Computed values

- B3 silver bromide, ε<sub>biax</sub> = +1.5% in the (001) plane: PBE (remark: doubtful) direction-averaged optical dielectric constant 4.406, direction-averaged n(0) 2.099; vs observed: unstrained AgBr (Fm-3m): electronic permittivity = 4.6 (from n squared), refractive index = 2.2 (infrared)
- LiCuS in P-42m: PBEsol (remark: doubtful) direction-averaged optical dielectric constant 8.361
- pyrite-type CdSe<sub>2</sub>: PBEsol (remark: doubtful) direction-averaged optical dielectric constant 12.14, direction-averaged n(0) 3.484
- ordered SrBr<sub>1.5</sub>I<sub>0.5</sub> in P-6m2, ε<sub>biax</sub> = +0.75% in the (10-10) plane: LDA direction-averaged optical dielectric constant 2.847, direction-averaged n(0) 1.687
- CaZn<sub>2</sub>P<sub>2</sub> in P-3m1: PBEsol (remark: doubtful) direction-averaged optical dielectric constant 11.37, direction-averaged n(0) 3.372
- wurtzite aluminum arsenide in P6<sub>3</sub>mc, ε<sub>biax</sub> = +3.6% in the (10-10) plane: PBEsol (remark: doubtful) direction-averaged optical dielectric constant 10.04; vs observed: unstrained AlAs (F-43m): electronic permittivity = 8.16
- ordered ZnSe<sub>0.25</sub>Te<sub>0.75</sub> in P-4m2: PBEsol (remark: doubtful) direction-averaged optical dielectric constant 8.930, direction-averaged n(0) 2.988
- calcium fluoride in P4/mmm: r2SCAN direction-averaged optical dielectric constant 2.232, direction-averaged n(0) 1.494, refractive index difference n<sub>e</sub> − n<sub>o</sub> 0.050; vs observed: CaF2 (Fm-3m): electronic permittivity = 2.04, size of the birefringence = 0.0025 (evaporated film, from columnar microstructure, optic axis normal to film); CaF2 (phase not stated): refractive index = 1.434 (bulk value)
- vacancy-ordered double perovskite Rb2SnCl6 in Fm-3m, +3% uniaxial strain along [110]: PBE+D3(BJ) direction-averaged optical dielectric constant 2.899, direction-averaged n(0) 1.703; vs observed: unstrained Rb2SnCl6 (Fm-3m): refractive index = 1.665 (powder, at 589 nm, grain immersion in white light)
- thallium tetrafluoroaluminate in P4/mmm, ε_[001] = +3%, uniaxial: PBEsol direction-averaged optical dielectric constant 2.809
- K<sub>4</sub>ZnP<sub>2</sub> in R-3m, ε<sub>biax</sub> = +4.5% in the (0001) plane: PBEsol (remark: doubtful) direction-averaged optical dielectric constant 4.814
- tetragonal germania, starting from orthorhombic Pnnm: PBE (remark: doubtful) direction-averaged optical dielectric constant 4.564, direction-averaged n(0) 2.136; vs observed: electronic permittivity = 4.4 (along c), refractive index = 2.05 (tetragonal, rutile)
- ordered Cd<sub>0.25</sub>Zn<sub>0.75</sub>Te in P3m1: PBEsol (remark: doubtful) direction-averaged optical dielectric constant 8.996, direction-averaged n(0) 2.999
- ordered Hf<sub>0.5</sub>Zr<sub>0.5</sub>S<sub>2</sub> in P-4m2: PBE (remark: doubtful) direction-averaged optical dielectric constant 12.84
- ordered Al<sub>0.5</sub>Ga<sub>0.5</sub>N in P3m1: LDA direction-averaged optical dielectric constant 5.188, direction-averaged n(0) 2.278, refractive index difference n<sub>e</sub> − n<sub>o</sub> 0.037; vs observed: Al0.5Ga0.5N (alloy, P63mc): electronic permittivity = 4.4 (film, in the basal plane, infrared ellipsometry)
- orthorhombic silver sulphate in Fddd: PBEsol direction-averaged optical dielectric constant 3.793, direction-averaged n(0) 1.948; vs observed: refractive index = 1.758
- zinc indium selenide in I-4: PBEsol (remark: doubtful) direction-averaged optical dielectric constant 8.475, direction-averaged n(0) 2.911; vs observed: ZnIn2Se4 (I-4): electronic permittivity = 6.84 (film, nanostructure, transmittance and reflectance)
- boron arsenide in F-43m, using the BP cell parameters: PBEsol direction-averaged optical dielectric constant 9.404, direction-averaged n(0) 3.067, refractive index difference n<sub>e</sub> − n<sub>o</sub> 0.000; vs observed: unstrained BAs (F-43m): refractive index = 3.29 (at 657 nm, Fabry-Perot interference)
- beta-Si3N4 in P63/m, -2.4% biaxial strain in the (0001) plane, other dimensions held: RPBE direction-averaged optical dielectric constant 4.174; vs observed: unstrained Si3N4 (P63/m): electronic permittivity = 4
- ordered In<sub>0.25</sub>Al<sub>0.75</sub>P<sub>0.5</sub>As<sub>0.5</sub> in Pm, ε<sub>biax</sub> = +1.6% in the (001) plane: PBE (remark: doubtful) direction-averaged optical dielectric constant 9.916, direction-averaged n(0) 3.149
- MgZnPI in P3m1: PBEsol (remark: doubtful) direction-averaged optical dielectric constant 6.253, direction-averaged n(0) 2.501
- ordered In<sub>0.25</sub>Ga<sub>0.5</sub>Sc<sub>0.25</sub>N in P3m1: PBEsol (remark: doubtful) direction-averaged optical dielectric constant 6.773
- SmSI-type hafnium nitride chloride, ε<sub>biax</sub> = +2.4% in the (0001) plane: r²SCAN+D3(BJ) direction-averaged optical dielectric constant 4.782
- AlBN<sub>2</sub> in R3m, at a pressure of 5 GPa: LDA direction-averaged optical dielectric constant 4.798, direction-averaged n(0) 2.190, refractive index difference n<sub>e</sub> − n<sub>o</sub> -0.006
- MgS2 in P63/mmc: PBE (remark: doubtful) direction-averaged optical dielectric constant 6.079, direction-averaged n(0) 2.466
- TiO2 in Fd-3m, -1.6% uniaxial strain along [001]: PBE direction-averaged optical dielectric constant 3.224, direction-averaged n(0) 1.796, refractive index difference n<sub>e</sub> − n<sub>o</sub> -0.022; vs observed: unstrained TiO2 (phase not stated): refractive index = 2.71 (polymorph); unstrained TiO2 (rutile, P42/mnm): electronic permittivity = 7.3 (square of refractive index), size of the birefringence = 0.287 (mean value)
- lithium bromide in F-43m: PBEsol direction-averaged optical dielectric constant 2.845, direction-averaged n(0) 1.687, refractive index difference n<sub>e</sub> − n<sub>o</sub> 0.000; vs observed: LiBr (cubic, Fm-3m): refractive index = 1.783 (single crystal, at 589 nm, 298 K); LiBr (phase not stated): electronic permittivity = 3.17 (4 K)
- dolomite-type BaB<sub>2</sub>TiO<sub>6</sub> in R-3, ε_[0001] = +3%, uniaxial: LDA direction-averaged optical dielectric constant 4.128, direction-averaged n(0) 2.032, refractive index difference n<sub>e</sub> − n<sub>o</sub> -0.241
- rock-salt RbCl in Fm-3m: r²SCAN+D4 direction-averaged optical dielectric constant 2.255, direction-averaged n(0) 1.502, refractive index difference n<sub>e</sub> − n<sub>o</sub> 0.000; vs observed: electronic permittivity = 2.18 (298 K), refractive index = 1.494 (at 589 nm)
- Mg<sub>3</sub>CTe in Pm-3m: PBEsol (remark: doubtful) direction-averaged optical dielectric constant 12.06
- ordered AlP<sub>0.25</sub>Sb<sub>0.25</sub>As<sub>0.5</sub> in I-4: PBEsol (remark: doubtful) direction-averaged optical dielectric constant 10.04, direction-averaged n(0) 3.169
- HfSiC<sub>2</sub> in P6<sub>3</sub>mc, ε<sub>biax</sub> = +1% in the (0001) plane: PBE (remark: doubtful) direction-averaged optical dielectric constant 11.48, direction-averaged n(0) 3.388